Calculated properties

With GGA-PBEsol, we obtain for BVS4 (space group Cmmm) (P = 15 GPa) a cell length a of 7.107 angstrom, a unit cell dimension b of 7.638 angstrom, a c lattice constant of 2.976 angstrom, a calculated density of 3.906 g cm⁻³, an average nearest-neighbor distance of 2.087 angstrom and an average distance from the S site to its 3 nearest neighbors of 2.138 angstrom. With PET-MAD-S 1.6 (machine-learned potential), we obtain for ordered Hf0.25Zr0.5Ti0.25O2 (space group Pm) (uniaxial [100] strain of +2.4%) a mean atomic volume of 19.9 A^3/atom. Calculations on TaB2 (space group P6_3/mmc) with r²SCAN yield a DOS within ~0.4 eV of E_F of 0.086 states/eV per atom. With GFN1-xTB (tight binding), we obtain for In3P2As (space group Pmm2) (+1% biaxial strain in the (001) plane) an E_strained − E_unstrained of 1.027 meV atom⁻¹ and a half-trace of the in-plane stress tensor (compression negative) of 0.622 GPa. With revPBE, we obtain for Ag4CuAl5 (space group P-6m2) a DOS within ~0.2 eV of E_F of 0.260 states/eV per atom. With GGA-PBEsol, we obtain for DyBi2O4Cl (space group P4/mmm) a largest on-site spin moment of 4.904 Bohr magnetons. Calculations on ordered MoS0.25Se1.75 (space group Pm) (uniaxial [100] strain of -2%) with GFN1-xTB (tight binding) (remark: doubtful: it relaxed to a cell whose proportions differ from the given one's by over 8%) yield a harmonic average of the effective mass of holes over crystal directions of 1.278 m0, an E_strained − E_unstrained of 3.138 meV atom⁻¹ and a uniaxial stress (tension positive) of -2.568 GPa. Calculations on NbCoCu (space group Imma) (uniaxial [001] strain of -2.4%) with PET-OMat-S (machine-learned potential) yield an E_strained − E_unstrained of 3.824 meV atom⁻¹ and a uniaxial stress (tension positive) of -3.712 GPa. With WC, we obtain for spinel Hf3N4 an E_form of -1.69 eV/atom. With GGA-PBE, we obtain for a sheet of WSSe an EA of 3.74 eV. Calculations on TaNbB2 (space group P21/m) (P21/m order with 60% unlike pairs) with GGA-PBEsol yield a DOS within ~0.4 eV of E_F of 0.219 states/eV per atom and an energy relative to the Amm2 ordering of 0.840 meV atom⁻¹. With GGA-PBE, we obtain for antiperovskite MgCCo3 (space group Pm-3m) a DOS within ~0.2 eV of E_F of 0.637 states/eV per atom, a DOS spin polarization near E_F of -48.34 % and a largest on-site spin moment of 0.367 Bohr magnetons. Calculations on Fe2PtNi2 (space group I4mm) with PET-OMat-S (machine-learned potential) yield an incompressibility of 190 GPa. With rev-vdW-DF2, we obtain for ordered ZrS0.25Se0.25Te1.5 (space group P3m1) a mean atomic volume of 28.6 A^3/atom. With GGA-PBE, we obtain for PtCo2Ni (space group P3m1) (uniaxial [1-100] strain of -0.8%) a magnetization M of 1.11 μ_B/atom. With r2SCAN+rVV10, we obtain for FeSe (space group P4/nmm) (remark: doubtful) a DOS within ~0.2 eV of E_F of 0.665 states/eV per atom and a Fermi velocity averaged over the Fermi surface of 2.707 10⁵ m/s. With LDA, we obtain for Cr2Tl (space group I4/mmm) (uniaxial [001] strain of +1%) a mean atomic volume of 14.4 A^3/atom. Calculations on SnPb3O4 (space group I4mm) (biaxially strained by +1.2% in the (001) plane) with GW (G₀W₀@PBE) yield a calculated E_g (direct) of 2.120 eV. Calculations on Ge2Si3 (space group R-3m) with GGA-PBEsol yield a cell length a of 3.903 angstrom, a c lattice constant of 47.81 angstrom, a calculated density of 3.624 g cm⁻³ and an average nearest-neighbor distance of 2.382 angstrom. With GGA-PBEsol, we obtain for body-centered cubic Ni a DOS within ~0.2 eV of E_F of 1.761 states/eV per atom, a Fermi velocity averaged over the Fermi surface of 2.513 10⁵ m/s, a DOS spin polarization near E_F of -68.58 % and a largest on-site spin moment of 0.588 Bohr magnetons. In the lab, Ni (Fm-3m) shows an ordered moment of 0.62 μB (for Ni, neutron scattering). Calculations on Ca3MgF8 (space group Cmmm) with GGA-PBEsol yield a calculated E_g (direct) of 6.611 eV. With LDA, we obtain for Ba2TiSnO6 (space group Fm-3m) (remark: doubtful) a harmonic average of the effective mass of holes over crystal directions of 1.089 m0. Calculations on ordered Ge0.125Si0.875 (space group C2/m) (ε_biax = +1.5% in the (010) plane, all other strains zero) with Tersoff (force field) yield an E_strained − E_unstrained of 6.393 meV atom⁻¹ and a half-trace of the in-plane stress tensor (compression negative) of 3.241 GPa. Calculations on Co3Pd3Ni2 (space group Pmm2) with EAM (force field) (remark: without LO-TO splitting) yield a highest phonon wavenumber at q = 0 (without LO–TO splitting) of 267 cm⁻¹. With PET-OMat-S (machine-learned potential), we obtain for ThIrPb (space group P-62m) an E_form of -0.61 eV/atom. Calculations on willemite-II Si3N4 (space group I-43d) (+2% uniaxial strain along [001], other dimensions held) with PBE0@PBE yield a calculated E_g (direct) of 6.348 eV. Experimentally, unstrained Si3N4 (cubic spinel, Fd-3m) has a band gap of 4.8 eV (powder, soft X-ray absorption and emission spectroscopy). Calculations on Pt2PdRuGe2Si2 (space group Pm) with r²SCAN (remark: doubtful: it includes the strain energy of another functional's geometry) yield an E_form of -0.55 eV/atom. With GGA-PBEsol, we obtain for sulvanite-type Cu3TaSe4 (uniaxial [111] strain of +2.4%) a calculated E_g (direct) of 1.933 eV. Calculations on Ta5Nb (space group P2/m) (-2.4% uniaxial strain along [001]) with revPBE yield a density of states at the Fermi level of 1.287 states/eV per atom. With GGA-PBE, we obtain for VO2 (space group P4_2/mnm) (in the TaO2 lattice) a magnetization M of 0.33 μ_B/atom. Calculations on RuO2 (space group P4_2/mnm) (biaxially strained by -1% in the (001) plane) with PET-OMAD-S (machine-learned potential) yield an E_strained − E_unstrained of 2.700 meV atom⁻¹ and a half-trace of the in-plane stress tensor (compression negative) of -4.276 GPa. With r²SCAN, we obtain for ZrSiC2 (space group P6_3mc) an electron effective mass m* of 0.25 m0.